HSE gives Zn4SeSPo2 in I-4 (+3% [110] uniaxial strain) a unit cell dimension a of 6.050 Å, a unit cell dimension c of 11.62 Å, a mass per unit volume of 6.176 g/cm³, a mean nearest-neighbour (NN) spacing of 2.487 Å, a minimum first-shell distance around Zn of 2.385 Å and a longest Zn–neighbour distance in the first coordination sphere of 2.771 Å. r²SCAN gives CdBe3S4 in R3m (at a pressure of 0.5 GPa) a unit cell dimension a of 3.576 Å, a unit cell dimension c of 36.23 Å, a mass per unit volume of 3.324 g/cm³, a mean nearest-neighbour (NN) spacing of 2.137 Å and a ⟨d⟩ from the Be site to its 4 NNs of 2.149 Å. r²SCAN predicts that InGaSSe2 in Cc (-0.5% (010) biaxial strain) has a unit cell dimension a of 6.874 Å, a unit cell dimension b of 11.87 Å, a unit cell dimension c of 6.857 Å, a mass per unit volume of 4.725 g/cm³, a mean nearest-neighbour (NN) spacing of 2.344 Å and a minimum first-shell distance around Ga of 2.210 Å. r²SCAN gives TiTa2W5 in I4/mmm a unit cell dimension a of 6.382 Å, a unit cell dimension c of 6.398 Å, a mass per unit volume of 16.94 g/cm³ and a mean nearest-neighbour (NN) spacing of 2.766 Å. r²SCAN gives Cu2HgGeS2Te2 in C2 (+2% (010) biaxial strain) a unit cell dimension a of 12.77 Å, a unit cell dimension b of 5.697 Å, a unit cell dimension c of 5.963 Å, a mass per unit volume of 6.133 g/cm³, a mean nearest-neighbour (NN) spacing of 2.416 Å and a minimum first-shell distance around Te of 2.609 Å. r²SCAN gives In4PAsSb2 in Cm a unit cell dimension a of 14.77 Å, a unit cell dimension b of 4.442 Å, a unit cell dimension c of 7.692 Å, a mass per unit volume of 5.404 g/cm³, a mean nearest-neighbour (NN) spacing of 2.655 Å and a β (conventional cell) of 100.0 deg. r2SCAN+D3(BJ) predicts that Zr2SSeTe2 in P3m1 (-1% [11-20] uniaxial strain) has a unit cell dimension a of 3.850 Å, a unit cell dimension c of 12.87 Å, a mass per unit volume of 5.549 g/cm³, a mean nearest-neighbour (NN) spacing of 2.712 Å, a minimum first-shell distance around Zr of 2.558 Å and a longest Zr–neighbour distance in the first coordination sphere of 2.909 Å. r²SCAN gives NaScAs2O7 in C2 a unit cell dimension a of 6.960 Å, a unit cell dimension b of 8.740 Å, a unit cell dimension c of 4.827 Å, a mass per unit volume of 3.813 g/cm³, a mean nearest-neighbour (NN) spacing of 1.766 Å and a β (conventional cell) of 102.0 deg. Experimentally, it has a = 6.959, b = 8.712, c = 4.817 Å (single crystal, 293 K, single-crystal X-ray diffraction, on the paper's own axes). r²SCAN gives Ge2Si in P3m1 a unit cell dimension a of 3.950 Å, a unit cell dimension c of 9.673 Å, a mass per unit volume of 4.404 g/cm³, a mean nearest-neighbour (NN) spacing of 2.407 Å, a minimum first-shell distance around Si of 2.396 Å and a longest Si–neighbour distance in the first coordination sphere of 2.413 Å. r²SCAN predicts that Ag2Al in Cmmm has a unit cell dimension a of 4.161 Å, a unit cell dimension b of 12.36 Å, a unit cell dimension c of 3.842 Å, a mass per unit volume of 8.159 g/cm³ and a mean nearest-neighbour (NN) spacing of 2.794 Å. Experiment gives Ag2Al (Mg type (hP2), P63/mmc) a density of 8.12 g/cm³. r²SCAN predicts that copper(III) fluoride in R-3c has a unit cell dimension a of 5.038 Å, a unit cell dimension c of 12.93 Å, a mass per unit volume of 4.226 g/cm³, a mean nearest-neighbour (NN) spacing of 1.869 Å, a minimum first-shell distance around F of 1.869 Å and a longest F–neighbour distance in the first coordination sphere of 1.869 Å. r²SCAN gives Ba4P2O in Cmce (-1% (001) biaxial strain) a unit cell dimension a of 7.099 Å, a unit cell dimension b of 16.46 Å, a unit cell dimension c of 7.569 Å, a mass per unit volume of 4.711 g/cm³, a mean nearest-neighbour (NN) spacing of 2.869 Å and a minimum first-shell distance around O of 2.613 Å. HSE gives Li2InAlSeS3 in P1 (+1.6% (001) biaxial strain) a unit cell dimension a of 5.772 Å, a unit cell dimension b of 5.830 Å, a unit cell dimension c of 6.680 Å, a mass per unit volume of 3.075 g/cm³, a mean nearest-neighbour (NN) spacing of 2.355 Å and a minimum first-shell distance around Li of 2.444 Å. r²SCAN gives YScSe2 in Cm a unit cell dimension a of 6.717 Å, a unit cell dimension b of 3.877 Å, a unit cell dimension c of 7.205 Å, a mass per unit volume of 5.434 g/cm³, a mean nearest-neighbour (NN) spacing of 2.750 Å and an average distance d_avg from Se to the 6 nearest atoms of 2.822 Å. r²SCAN predicts that K2Mg2Si2O7 in P-31m has a unit cell dimension a of 5.077 Å, a unit cell dimension c of 6.586 Å, a mass per unit volume of 3.332 g/cm³ and a mean nearest-neighbour (NN) spacing of 1.881 Å. r²SCAN gives gallium(II) sulfide in Pnnm a unit cell dimension a of 5.476 Å, a unit cell dimension b of 9.135 Å, a unit cell dimension c of 3.653 Å, a mass per unit volume of 3.700 g/cm³, a mean nearest-neighbour (NN) spacing of 2.318 Å and a minimum first-shell distance around S of 2.318 Å. When GaS (P63/mmc) is measured, the density is 3.864 g/cm³. GGA-PBEsol gives CaSb in P63/mmc a unit cell dimension a of 4.770 Å, a unit cell dimension c of 6.403 Å, a mass per unit volume of 4.260 g/cm³ and a mean nearest-neighbour (NN) spacing of 3.185 Å. r²SCAN predicts that NiAuBi3 in P2_1/m has a unit cell dimension a of 7.759 Å, a unit cell dimension b of 4.069 Å, a unit cell dimension c of 8.000 Å, a mass per unit volume of 11.72 g/cm³, a mean nearest-neighbour (NN) spacing of 2.740 Å and a β (conventional cell) of 98.20 deg. HSE06+D3 predicts that CS2 in Cmce has a unit cell dimension a of 6.619 Å, a unit cell dimension b of 5.604 Å, a unit cell dimension c of 9.554 Å, a mass per unit volume of 1.427 g/cm³, a mean nearest-neighbour (NN) spacing of 1.542 Å and a minimum first-shell distance around C of 1.542 Å. Experimentally, CS2 (Cmce) has a = 6.344, b = 5.524, c = 8.997 Å (single crystal, 143 K, single-crystal X-ray diffraction, on the paper's own axes) and a density of 1.554 g/cm³. r²SCAN gives HfTiPd4Al2 in P-6m2 a unit cell dimension a of 4.237 Å, a unit cell dimension c of 8.391 Å, a mass per unit volume of 8.989 g/cm³ and a mean nearest-neighbour (NN) spacing of 2.609 Å. HSE predicts that NaBiW2O8 in I-4 has a unit cell dimension a of 5.291 Å, a unit cell dimension c of 11.46 Å, a mass per unit volume of 7.530 g/cm³ and a mean nearest-neighbour (NN) spacing of 1.897 Å. GGA-PBEsol predicts that GeSi5 in Imm2 has a unit cell dimension a of 3.868 Å, a unit cell dimension b of 11.59 Å, a unit cell dimension c of 5.463 Å, a mass per unit volume of 2.889 g/cm³, a mean nearest-neighbour (NN) spacing of 2.357 Å and a minimum first-shell distance around Ge of 2.389 Å. HSE gives Na2TlPO4 in I-42m a unit cell dimension a of 5.620 Å, a unit cell dimension c of 7.487 Å, a mass per unit volume of 4.850 g/cm³ and a mean nearest-neighbour (NN) spacing of 1.907 Å. r²SCAN predicts that CaGeN in P4/nmm (+2% [001] uniaxial strain) has a unit cell dimension a of 3.631 Å, a unit cell dimension c of 7.312 Å, a mass per unit volume of 4.366 g/cm³, a mean nearest-neighbour (NN) spacing of 2.044 Å, a minimum first-shell distance around N of 1.848 Å and a longest N–neighbour distance in the first coordination sphere of 1.848 Å. r²SCAN predicts that MoCr7 in I4/mmm (+1% (001) biaxial strain) has a unit cell dimension a of 4.109 Å, a unit cell dimension c of 11.46 Å, a mass per unit volume of 7.898 g/cm³, a mean nearest-neighbour (NN) spacing of 2.488 Å, a minimum first-shell distance around Mo of 2.524 Å and a longest Mo–neighbour distance in the first coordination sphere of 2.524 Å. HSE predicts that K2Na2SSe in P4mm has a unit cell dimension a of 4.664 Å, a unit cell dimension c of 7.591 Å, a mass per unit volume of 2.365 g/cm³, a mean nearest-neighbour (NN) spacing of 2.976 Å and an average distance d_avg from S to the 4 nearest atoms of 2.822 Å. r2SCAN+rVV10 gives Ti3S2Te4 in P3m1 (at 6 GPa) a unit cell dimension a of 3.543 Å, a unit cell dimension c of 18.07 Å, a mass per unit volume of 6.072 g/cm³, a mean nearest-neighbour (NN) spacing of 2.572 Å, a minimum first-shell distance around Ti of 2.388 Å and a longest Ti–neighbour distance in the first coordination sphere of 2.706 Å. HSE predicts that MgZrIrAl in F-43m has a unit cell dimension a of 6.404 Å, a mass per unit volume of 8.467 g/cm³, a mean nearest-neighbour (NN) spacing of 2.773 Å and an average distance d_avg from Zr to the 8 nearest atoms of 2.773 Å. r²SCAN gives MoGeO2 in C2/m a unit cell dimension a of 4.851 Å, a unit cell dimension b of 2.803 Å, a unit cell dimension c of 7.108 Å, a mass per unit volume of 7.077 g/cm³, a mean nearest-neighbour (NN) spacing of 2.106 Å and a β (conventional cell) of 103.1 deg. HSE predicts that LaAlSeS in Pm (-1.6% (001) biaxial strain) has a unit cell dimension a of 4.163 Å, a unit cell dimension b of 4.034 Å, a unit cell dimension c of 5.834 Å, a mass per unit volume of 4.958 g/cm³, a mean nearest-neighbour (NN) spacing of 2.570 Å and a minimum first-shell distance around La of 3.025 Å. r²SCAN predicts that MgCd3SeTe2S in Pm has a unit cell dimension a of 7.643 Å, a unit cell dimension b of 4.425 Å, a unit cell dimension c of 7.643 Å, a mass per unit volume of 4.954 g/cm³, a mean nearest-neighbour (NN) spacing of 2.620 Å and a β (conventional cell) of 109.3 deg. r²SCAN gives ScBiO3 in R-3 (at 2 GPa) a unit cell dimension a of 5.697 Å, a unit cell dimension c of 14.43 Å, a mass per unit volume of 7.418 g/cm³, a mean nearest-neighbour (NN) spacing of 2.125 Å and a ⟨d⟩ from the Sc site to its 6 NNs of 2.135 Å.